First-principles data

tetragonal Ba2CuO4 [I4/mmm, tetragonal]
functional: r²SCAN
dν/dP of the highest-wavenumber mode: 6.0 cm-1/GPa
mode Grüneisen parameter γ(ω_max): 1.28
minimum of −∂ln ωi/∂ln V over modes with ωi ≥ 50 cm-1: 1.04
B0: 99 GPa

Sr5Cu2O8 [I4/mmm]
functional: r²SCAN
dν/dP of the highest-wavenumber mode: 5.1 cm-1/GPa
mode Grüneisen parameter γ(ω_max): 0.94
minimum of −∂ln ωi/∂ln V over modes with ωi ≥ 50 cm-1: 0.2
B0: 106 GPa

hexagonal gadolinium indate
functional: r²SCAN
dν/dP of the highest-wavenumber mode: 5.2 cm-1/GPa
mode Grüneisen parameter γ(ω_max): 1.27
minimum of −∂ln ωi/∂ln V over modes with ωi ≥ 50 cm-1: -0.2
B0: 154 GPa

cubic Zr4Pd2N [Fd-3m, cubic]
functional: r²SCAN
dν/dP of the highest-wavenumber mode: 4.6 cm-1/GPa
mode Grüneisen parameter γ(ω_max): 1.61
minimum of −∂ln ωi/∂ln V over modes with ωi ≥ 50 cm-1: -0.5
B0: 164 GPa

orthorhombic barium thiosilicate [Pnma, orthorhombic]
functional: r²SCAN+rVV10
dν/dP of the highest-wavenumber mode: 10.0 cm-1/GPa
mode Grüneisen parameter γ(ω_max): 0.73
minimum of −∂ln ωi/∂ln V over modes with ωi ≥ 50 cm-1: -0.1
B0: 41 GPa

orthorhombic barium metatantalate [Pbam, orthorhombic]
functional: r²SCAN
dν/dP of the highest-wavenumber mode: 2.8 cm-1/GPa
mode Grüneisen parameter γ(ω_max): 0.42
minimum of −∂ln ωi/∂ln V over modes with ωi ≥ 50 cm-1: -0.81
B0: 125 GPa

Sr5Bi3 [P63/mcm]
functional: r²SCAN+rVV10
dν/dP of the highest-wavenumber mode: 5.8 cm-1/GPa
mode Grüneisen parameter γ(ω_max): 1.10
minimum of −∂ln ωi/∂ln V over modes with ωi ≥ 50 cm-1: 0.5
B0: 30 GPa

double perovskite strontium yttrium tantalate
functional: r²SCAN
dν/dP of the highest-wavenumber mode: 5.5 cm-1/GPa
mode Grüneisen parameter γ(ω_max): 1.02
minimum of −∂ln ωi/∂ln V over modes with ωi ≥ 50 cm-1: 0.45
B0: 150 GPa

L12 trinickel silicide
functional: r²SCAN
dν/dP of the highest-wavenumber mode: 3.1 cm-1/GPa
mode Grüneisen parameter γ(ω_max): 2.21
minimum of −∂ln ωi/∂ln V over modes with ωi ≥ 50 cm-1: 2.21
B0: 241 GPa

tetragonal AgAlGeO4 [I-4, tetragonal]
functional: r²SCAN
dν/dP of the highest-wavenumber mode: 3.0 cm-1/GPa
mode Grüneisen parameter γ(ω_max): 0.27
minimum of −∂ln ωi/∂ln V over modes with ωi ≥ 50 cm-1: -0.59
B0: 79 GPa

trigonal LiTi3S6 [P-3m1, trigonal]
functional: r²SCAN+rVV10
dν/dP of the highest-wavenumber mode: 5.0 cm-1/GPa
mode Grüneisen parameter γ(ω_max): 0.49
minimum of −∂ln ωi/∂ln V over modes with ωi ≥ 50 cm-1: 0.47
B0: 43 GPa

orthorhombic BaCaMgSbAs [Cmc21, orthorhombic]
functional: r²SCAN+rVV10
dν/dP of the highest-wavenumber mode: 8.0 cm-1/GPa
mode Grüneisen parameter γ(ω_max): 1.17
minimum of −∂ln ωi/∂ln V over modes with ωi ≥ 50 cm-1: 0.0
B0: 42 GPa

IrP3O9 [P-1]
functional: r²SCAN
dν/dP of the highest-wavenumber mode: -0.8 cm-1/GPa
mode Grüneisen parameter γ(ω_max): -0.01
minimum of −∂ln ωi/∂ln V over modes with ωi ≥ 50 cm-1: -0.25
B0: 23 GPa

monoclinic Y2RhSi2 [C2/m, monoclinic]
functional: r²SCAN
dν/dP of the highest-wavenumber mode: 4.2 cm-1/GPa
mode Grüneisen parameter γ(ω_max): 1.32
minimum of −∂ln ωi/∂ln V over modes with ωi ≥ 50 cm-1: 1.0
B0: 109 GPa

tetragonal RbBa4Sb3O [I4/mcm, tetragonal]
functional: r²SCAN+rVV10
dν/dP of the highest-wavenumber mode: 4.0 cm-1/GPa
mode Grüneisen parameter γ(ω_max): 0.38
minimum of −∂ln ωi/∂ln V over modes with ωi ≥ 50 cm-1: 0.1
B0: 28 GPa

hexagonal MnPtGa [P63/mmc]
functional: r²SCAN
dν/dP of the highest-wavenumber mode: 4.2 cm-1/GPa
mode Grüneisen parameter γ(ω_max): 2.42
minimum of −∂ln ωi/∂ln V over modes with ωi ≥ 50 cm-1: -0.8
B0: 146 GPa

Sr2Mg17 [P63/mmc]
functional: r²SCAN
dν/dP of the highest-wavenumber mode: 13.9 cm-1/GPa
mode Grüneisen parameter γ(ω_max): 1.50
minimum of −∂ln ωi/∂ln V over modes with ωi ≥ 50 cm-1: 0.3
B0: 34 GPa

cubic NdTl [Pm-3m, cubic]
functional: r²SCAN
dν/dP of the highest-wavenumber mode: 3.4 cm-1/GPa
mode Grüneisen parameter γ(ω_max): 2.60
minimum of −∂ln ωi/∂ln V over modes with ωi ≥ 50 cm-1: 2.6
B0: 57 GPa

rhombohedral LaIr3 [R-3m, rhombohedral]
functional: r²SCAN
dν/dP of the highest-wavenumber mode: 2.3 cm-1/GPa
mode Grüneisen parameter γ(ω_max): 2.06
minimum of −∂ln ωi/∂ln V over modes with ωi ≥ 50 cm-1: -1.1
B0: 199 GPa

monoclinic zinc tungstate
functional: r²SCAN
dν/dP of the highest-wavenumber mode: 3.7 cm-1/GPa
mode Grüneisen parameter γ(ω_max): 0.66
minimum of −∂ln ωi/∂ln V over modes with ωi ≥ 50 cm-1: 0.26
B0: 158 GPa
experimental value: bulk modulus = 145 GPa (wolframite, powder, high-pressure x-ray diffraction)

tetragonal Al2CS [I-42d, tetragonal]
functional: r²SCAN
dν/dP of the highest-wavenumber mode: 8.0 cm-1/GPa
mode Grüneisen parameter γ(ω_max): 1.27
minimum of −∂ln ωi/∂ln V over modes with ωi ≥ 50 cm-1: -0.22
B0: 121 GPa

β-Gd2B4O9
functional: r²SCAN
dν/dP of the highest-wavenumber mode: 3.7 cm-1/GPa
mode Grüneisen parameter γ(ω_max): 0.41
minimum of −∂ln ωi/∂ln V over modes with ωi ≥ 50 cm-1: 0.09
B0: 154 GPa

Ca2NiTeO6 [P21/c]
functional: r²SCAN+U
dν/dP of the highest-wavenumber mode: 5.5 cm-1/GPa
mode Grüneisen parameter γ(ω_max): 1.16
minimum of −∂ln ωi/∂ln V over modes with ωi ≥ 50 cm-1: 0.79
B0: 151 GPa

tetragonal Ag2HgSnS4 [I-42m, tetragonal]
functional: r²SCAN+rVV10
dν/dP of the highest-wavenumber mode: 7.1 cm-1/GPa
mode Grüneisen parameter γ(ω_max): 1.27
minimum of −∂ln ωi/∂ln V over modes with ωi ≥ 50 cm-1: -0.2
B0: 61 GPa